DFT results

## Ni2PtCoSi4 in Pm, (010) biaxial strain, ε = -2%
GFN1-xTB (tight binding) results
remark: doubtful: it relaxed to a cell whose proportions differ from the given one's by over 8%
mean atomic volume: 13.8 Å³ per atom

## CrLaTeO6 in P-31m
MACE-MPA-0 (machine-learned potential) results
mean atomic volume: 14.5 Å³ per atom

## Mo3TaS8 in Imm2, (010) biaxial strain, ε = +1.5%
GFN1-xTB (tight binding) results
remark: doubtful: it relaxed to a cell whose proportions differ from the given one's by over 8%
mean atomic volume: 17.9 Å³ per atom

## CuAu-ordered Ga2AsSb in P-4m2, +1.5% uniaxial strain parallel to [001]
DFT-LDA results
mean atomic volume: 25.1 Å³ per atom

## Zr2InC MAX phase in P63/mmc
DFT (r2SCAN) results
mean atomic volume: 18.4 Å³ per atom

## Hf4ZrN5 in R-3m
rev-vdW-DF2 results
mean atomic volume: 11.5 Å³ per atom

## B11 ZrAg in P4/nmm
DFT-LDA results
mean atomic volume: 18.8 Å³ per atom
experiment: volume 19.85 Å³/atom (diffraction)

## InMnNi2 in P4_2/mmc
DFT (PBE) results
mean atomic volume: 14.1 Å³ per atom
experiment: InMnNi2 (Fm-3m): volume 13.96 Å³/atom (diffraction)

## ScCsNa2F6 in I4/m
DFT (PBEsol) results
mean atomic volume: 18.3 Å³ per atom

## Mg6PAs3 in R-3m
DFT (PBEsol) results
mean atomic volume: 22.9 Å³ per atom

## Pb3Ba in R-3m, (0001) biaxial strain, ε = -2.25%
DFT (PBEsol) results
mean atomic volume: 31.6 Å³ per atom

## NaTaSe3 in R3c
DFT (PBEsol) results
mean atomic volume: 23.8 Å³ per atom

## rutile NbO2
DFT (PBE) results
mean atomic volume: 12.0 Å³ per atom
experiment: NbO2 (I41/a): volume 11.72 Å³/atom (diffraction)

## Mn2STe in R-3m, -2.4% uniaxial strain parallel to [0001]
PET-OMat-S (machine-learned potential) results
mean atomic volume: 18.9 Å³ per atom

## HfVS4 in P-3m1
PBE+D3(BJ) results
mean atomic volume: 18.9 Å³ per atom

## K2LuCuI6 in Fm-3m
DFT (PBEsol) results
mean atomic volume: 37.5 Å³ per atom